Simulation summary

formula	space group	system	theory	formation enthalpy [eV per atom]	expt.
LaSiO	R-3m, #166	-	LDA	-2.30	-
CrCaKO4F	C2/c, #15	-	r2SCAN	-2.65	-
Ga2OSe2	Cmc2_1, #36	-	r2SCAN+rVV10	-1.02	-
vanadium dioxyfluoride	P2_1/c, #14	-	r2SCAN	-2.64	-
Rb6MnInO6	P21	-	r2SCAN+U	-1.61	-
orthorhombic magnesium silicon nitride	-	-	HSE06	-1.25	-
Sn8O15F	Pmm2, #25	no spin	r2SCAN	-1.85	-
Zn3BeTe4	P-43m	-	r2SCAN	-0.53	-
Sn3Lu5O	I4/mcm, #140	-	r2SCAN+rVV10	-1.36	-
SnCu2CaGeTe4	Cm, #8	-	r2SCAN+rVV10	-0.45	-
MgSi5C5	P3m1, #156	-	r2SCAN	-0.23	-
RuLa4CI2	P-3m1, #164	-	r2SCAN	-0.89	-
Ca2CuNiN2	P42/mnm	-	r2SCAN	-0.69	-
Be2AcLaO5	Cc, #9	-	r2SCAN	-3.34	-
SnNiGe2O7	P1, #1	-	r2SCAN+U	-1.77	-
CuLaO2	Pnma, #62	-	r2SCAN	-2.50	-
ordered TaGe0.25Si1.75	P3_212, #153	-	r2SCAN	-0.42	-
Sc4GeS3	I4/mmm, #139	-	r2SCAN	-1.86	-
B2 CoHf	Pm-3m, #221	-	PBEsol	-0.38	formation enthalpy -95 kJ/mol (experimental value quoted from Guo and Kleppa)
SnIn6S8	Fm-3m, #225	-	r2SCAN+rVV10	-0.57	-
PdAgO3	Cmmm, #65	-	r2SCAN	-0.36	-
Sn4MgTe5	I4/m, #87	-	r2SCAN+rVV10	-0.41	-
hafnium dichloride	P6_3/mmc, #194	-	rev-vdW-DF2	-1.73	-
CrCoGa2	P21/c	-	r2SCAN	-0.07	-
BeLa2O4	Pnma, #62	-	HSEsol	-3.38	-
IrInNa2S4	R-3m, #166	-	r2SCAN	-0.97	-
nickel(II) tungstate	P-1, #2	-	r2SCAN+U	-1.89	NiWO4 (P2/c): formation enthalpy -270.9 kcal/mol (298 K)
CuBiTe2	R3m, #160	-	r2SCAN	-0.15	CuBiTe2 (phase not stated): formation enthalpy -0.159 eV/atom (298 K, EMF)
SnMgSb2	I-42d, #122	-	r2SCAN+rVV10	-0.19	-
Na2PbNiO4	P2/c	-	r2SCAN+U	-1.47	-
Ba2Hf2Si3O12	P213	-	r2SCAN	-3.39	-
Tl2Pb3O4	C2/c	-	r2SCAN	-1.02	-